Compound & Symmetry & Theory & Result & experimental value \\
\hline
CuInTe2 & I-42d & HSE06 & computed minimum vertical gap between the valence and conduction bands 1.02 eV & band gap 0.95 eV \\
NbNBr$_2$ & Imm2 & HSE06 & computed minimum vertical gap between the valence and conduction bands 1.73 eV & - \\
MnSbTe$_2$Br & P3m1 & HSE06 & computed minimum vertical gap between the valence and conduction bands 1.40 eV & - \\
Sn$_2$ClF$_3$ & Cmcm & HSE06 & computed minimum vertical gap between the valence and conduction bands 3.76 eV & - \\
lead(II) metavanadate & P$\bar{3}$ & HSE06 & computed minimum vertical gap between the valence and conduction bands 3.33 eV & PbV2O6 (Pnma): band gap 2.6 eV \\
BaSrTiSnO$_6$ & Pmm2 & HSE06 & computed minimum vertical gap between the valence and conduction bands 4.81 eV & - \\
BiMg2O2(PO4) & Cmcm & HSE06 & computed minimum vertical gap between the valence and conduction bands 5.09 eV; computed fundamental gap including spin–orbit effects 4.66 eV; density ρ 5.17 g cm⁻³; E$_{compound}$ − E$_{competing}$ phases -9 meV/atom & - \\
NbS$_2$Br$_2$ & C2/m & HSE06 & computed minimum vertical gap between the valence and conduction bands 2.37 eV & - \\
GaAlTe2 & R3m & HSE06 & computed minimum vertical gap between the valence and conduction bands 1.94 eV & - \\
ditellurium chloride & C2/m & HSE06 & computed minimum vertical gap between the valence and conduction bands 1.32 eV & - \\
Li2B3N3Br2 & P321 & HSE06 & computed minimum vertical gap between the valence and conduction bands 4.96 eV & - \\
SrPb3GeSe5 & R3m & HSE06 & computed minimum vertical gap between the valence and conduction bands 0.96 eV & - \\